Calculated properties

With r²SCAN, we obtain for Nb3 W1(106) surface [P4/mmm] a work function φ of 4.63 eV.

With r²SCAN, we obtain for La1 Mg1 Pt1(10-10) surface [P-62m] a work function φ of 2.67 eV.

Calculations on Ba1 Hg5(0001) surface [P6/mmm] with r²SCAN yield a work function φ of 3.66 eV.

Calculations on the (10-12) surface of LaGa2 [P6/mmm] with r²SCAN yield a work function φ of 3.20 eV.

Calculations on the (001) surface of In2Te [P4/nmm] with r²SCAN+rVV10 yield a work function φ of 3.94 eV.

With r²SCAN, we obtain for Au1 Ra1(211) surface [Pm-3m] a work function φ of 2.26 eV.

With r²SCAN+rVV10, we obtain for Li1 Te3(110) surface [Im-3m] a work function φ of 4.99 eV.

With r²SCAN, we obtain for N5 Ta4(001) surface [I4/m] a work function φ of 2.92 eV.

Calculations on C1 Ge3 Hf5(11-22) surface [P6<sub>3</sub>/mcm] with r²SCAN yield a work function φ of 3.80 eV.

With r²SCAN, we obtain for Rh3 Si1 Sn2(0001) surface [P-62m] a work function φ of 4.57 eV.

With r²SCAN, we obtain for Nb1 Ru2 Ti1(221) surface [Fm-3m] a work function φ of 4.04 eV.

Calculations on Al1 Ge1 Tc1(110) surface [P4/mmm] with r²SCAN yield a work function φ of 4.26 eV.

With r²SCAN, we obtain for Hf6 O1(0001) surface [P-31c] a work function φ of 4.19 eV.

Calculations on C1 N3 Zr4(01-12) surface [P-3m1] with r²SCAN yield a work function φ of 3.63 eV.

With r²SCAN, we obtain for the (30-1) surface of Li6Pd5As [C2/m] a work function φ of 4.03 eV.

Calculations on As4 I1 Rb3 Zn4(210) surface [P4/mmm] with r²SCAN yield a work function φ of 3.99 eV.

With r²SCAN, we obtain for Fe1 Li1 Si2(331) surface [Fm-3m] (spin polarization neglected) a work function φ of 3.39 eV.

With r²SCAN, we obtain for the (212) surface of ZrMoN2 [Pnma] a work function φ of 3.41 eV.

With r²SCAN+rVV10, we obtain for La1 Mg1 Sb2(100) surface [Pbcm] a work function φ of 4.33 eV.

With r²SCAN, we obtain for Si5 Ta1 W2(104) surface [P4/mmm] a work function φ of 4.49 eV.

With r²SCAN, we obtain for Os2 Pr1(311) surface [Fd-3m] a work function φ of 3.44 eV.

Calculations on Bi1 In1 Pb2(112) surface [P4/mmm] with r²SCAN+rVV10 yield a work function φ of 3.87 eV.

Calculations on S4 Tm3(31-1) surface [C2/m] with r²SCAN+rVV10 yield a work function φ of 3.04 eV.

Calculations on the (11-20) surface of PdCu4Cd4In [R3m] with r²SCAN yield a work function φ of 4.46 eV.

With r²SCAN, we obtain for the (11-20) surface of Ni2Be3Si [R3m] (no spin) a work function φ of 4.46 eV.

Calculations on the (110) surface of TiTaRe2 [Fm-3m] with r²SCAN yield a work function φ of 4.69 eV.

Calculations on In1 Rh2 Sc1(10-11) surface [P6<sub>3</sub>/mmc] with r²SCAN yield a work function φ of 3.79 eV.

Calculations on B2 NiAl(211) surface [Pm-3m] (spin polarization neglected) with r²SCAN yield a work function φ of 4.68 eV. In the lab, NiAl (Pm-3m) shows a work function of 4.8 eV (single crystal, (110) face).

Calculations on N1 Zr2(221) surface [P4<sub>2</sub>/mnm] with r²SCAN yield a work function φ of 3.15 eV.

Calculations on Nb2 Ti1(301) surface [P2<sub>1</sub>/m] with r²SCAN+rVV10 yield a work function φ of 3.79 eV.

Calculations on Ge3 Mn1 Ni2(121) surface [Pnma] with r²SCAN yield a work function φ of 4.34 eV.

With r²SCAN, we obtain for B4 Co1 Mg1(211) surface [Pbam] (spin polarization neglected) a work function φ of 4.52 eV.